## ThCr2Si2-type SrCo₂Si₂, +0.5% biaxial strain in the (001) plane
HSE06 hybrid DFT results
calculated E_gap: 0.00 eV

## P2S (space group P21/m)
DFT-LDA results
calculated E_gap: 0.31 eV

## NaLuS₂ (space group R3̄m), +3% biaxial strain in the (0001) plane
OFR2 results
calculated E_gap: 2.47 eV

## ScGe₂SbS₅ (space group Cm)
HSE12+SOC results
calculated E_gap: 1.86 eV

## C₂Si₃ (space group Imm2)
r2SCAN meta-GGA results
calculated E_gap: 0.00 eV

## GaSb₄As₅ (space group Cm)
DFT-LDA results
calculated E_gap: 0.31 eV

## Ca₆Se₃O₂ (space group C2/m), -1% biaxial strain in the (001) plane
HSE06 hybrid DFT results
calculated E_gap: 0.59 eV

## B11 TiAu (space group P4/nmm)
GGA-PBEsol results
calculated E_gap: 0.00 eV

## MgCO₃ (space group P321)
MS0 results
calculated E_gap: 5.68 eV

## NbSn3Se8 (space group P2/m)
HSE06+D3(BJ) results
calculated E_gap: 0.00 eV

## Sn₂Pt₂S₇Te (space group Cm)
HSEsol results
calculated E_gap: 1.09 eV

## B1 AgCl
WC results
calculated E_gap: 0.71 eV
experiment: band gap 3.2 eV (rock-salt, 300 K, indirect)

## In₃Al₂PAs₄ (space group R3m)
B3PW91 results
calculated E_gap: 1.55 eV

## LiLuC (space group F4̄3m)
DD-RSH-CAM results
calculated E_gap: 1.41 eV

## CoPd₃ (space group I4/mmm)
WC results
calculated E_gap: 0.00 eV

## TaW2MoAs4 (space group Amm2), on the lattice of TaW2MoP4
HSE12s results
calculated E_gap: 0.00 eV

## BaSbO₃ (space group R3̄)
rev-vdW-DF2 results
calculated E_gap: 0.92 eV
experiment: BaSbO3 (breathing-distorted cubic perovskite, Fm-3m): smallest direct gap 2.54 eV (powder, 300 K, diffuse reflectance spectroscopy)

## Ba₂HgIn (space group Fm3̄m)
HSE06 hybrid DFT results
calculated E_gap: 0.00 eV

## NbV2B6 (space group P6/mmm)
rev-vdW-DF2 results
calculated E_gap: 0.00 eV

## Li3ScAs2 (space group P-3m1), on the lattice of Li3GdAs2
r2SCAN+SOC results
calculated E_gap: 0.15 eV

## AgGaSe₂ (space group P4₂/m)
HSE06 hybrid DFT results
calculated E_gap: 3.21 eV
experiment: AgGaSe2 (chalcopyrite, I-42d): band gap 1.8 eV (298 K)

## RhCu₂Al (space group P4mm)
GGA-PBEsol results
calculated E_gap: 0.00 eV

## InZn₅ (space group P4/mmm)
HSE06 hybrid DFT results
calculated E_gap: 0.00 eV

## Ta₂AuAl (space group Cmm2), on the lattice of Ta2AuZn
HSE06 hybrid DFT results
calculated E_gap: 0.00 eV